How well do first-principles methods describe YMg2 (P63/mmc)?

Formation energy
- calculated, LDA: -0.077 eV/atom
- calculated, MACE-MPA-0 (machine-learned potential): -0.09 eV/atom
- calculated, GGA-PBE: -0.091 eV/atom
- lab: -42.61 kJ/mol, or -0.1472 eV/atom (formation enthalpy, calorimetry)
- lab: -36.01 kJ/mol, or -0.1244 eV/atom (formation enthalpy, calorimetry)

Volume
- calculated, GGA-PBE: 26.01 Å³/atom
- calculated, MACE-MPA-0 (machine-learned potential): 26.44 Å³/atom
- calculated, LDA: 24.34 Å³/atom
- lab: 25.47 Å³/atom (diffraction)
- lab: 25.65 Å³/atom (diffraction)

Lattice constant a
- calculated, LDA: 5.93 Å
- lab: 6.02 Å (diffraction)
- lab: 6.037 Å (diffraction)
- lab: 6.038 Å (hexagonal, hP12)